DFT results

| Crystal | Symmetry | System | measured | Theory | Remark | Formation energy per atom [eV atom⁻¹] |
|---|---|---|---|---|---|---|
| TiO2(B) | C2/m | - | TiO2 (phase not stated): formation enthalpy = -944 kJ/mol (298 K) | r²SCAN | - | -3.33 |
| BiSbS2Te | P2/m | - | - | PBE+D3(BJ) | - | -0.27 |
| CsRbRe2N4F4 | C2 | - | - | revTPSS | doubtful: it includes the strain energy of another functional's geometry | -0.94 |
| B2 IrAl | Pm-3m | - | formation enthalpy = -185.5 kJ/mol (powder, direct synthesis calorimetry) | LDA | doubtful: it includes the strain energy of another functional's geometry | -0.96 |
| scandium aluminum selenide ScAlSe3 | P3m1 | two-dimensional crystal, 1 layer | - | r²SCAN+D3(BJ) | - | -1.41 |
| Au-Tl-Ga compound Au2Tl3Ga | Fmm2 | - | - | PBE+D3(BJ) | doubtful: it includes the strain energy of another functional's geometry | 0.04 |
| ordered Hf0.5Zr0.5O2 | Pc | - | - | PBEsol | - | -3.59 |
| Sc3Ga2B4Al3N12 | P3 | - | - | r²SCAN | - | -1.01 |
| hafnium niobium nitride HfNbN2 | C2/m | - | - | PW91 | doubtful: it includes the strain energy of another functional's geometry | -1.63 |
| ordered W0.5Mo0.5Te2 | Pmma | two-dimensional crystal, 1 layer | - | PET-OMat-S (machine-learned potential) | doubtful: it includes the strain energy of another functional's geometry | -0.18 |
| ordered Ta0.5Nb0.5As0.5P0.5 | Imm2 | - | - | PBE | doubtful: it includes the strain energy of another functional's geometry | -0.79 |
| ordered LiTa0.5Nb0.5N2 | C2/m | - | - | MACE-MPA-0 (machine-learned potential) | - | -1.00 |
| vanadium molybdenum cobalt silicide V3MoCo4Si4 | P-43m | - | - | PET-OMat-S (machine-learned potential) | - | -0.49 |
| Pd3Pt2NiSi3 | Pm | - | - | WC | doubtful: it includes the strain energy of another functional's geometry | -0.70 |
| Hf3SiO8 | Immm | - | - | SevenNet-l3i5 (machine-learned potential) | - | -3.21 |
| aluminum gallium carbide Al4Ga8C3 | C2 | - | - | SevenNet-l3i5 (machine-learned potential) | - | 0.20 |
| Al12As9SbP2 | Pm | - | - | LDA | doubtful: it includes the strain energy of another functional's geometry | -0.44 |
| Nb2TiVSe8 | C2/m | - | - | PBEsol | - | -0.76 |
| zirconium nickel arsenide ZrNi4As2 | P42/mnm | - | - | SevenNet-0 (machine-learned potential) | - | -0.55 |
| cadmium chloride CdCl2 | R-3m | - | formation enthalpy = -93 kcal/mol (291 K) | r²SCAN+D4 | doubtful: it includes the strain energy of another functional's geometry | -1.38 |
| Ru-Fe-Pb compound Ru2FePb | Fm-3m | - | - | r²SCAN | - | 0.26 |
| HfTi2 | C2/m | - | - | BLYP | doubtful: it includes the strain energy of another functional's geometry | 0.13 |
| CaMg2S3O12 | P63/m | - | - | r²SCAN | - | -2.26 |
| lutetium vanadium selenide LuVSe4 | I41/amd | - | - | SevenNet-0 (machine-learned potential) | - | -0.89 |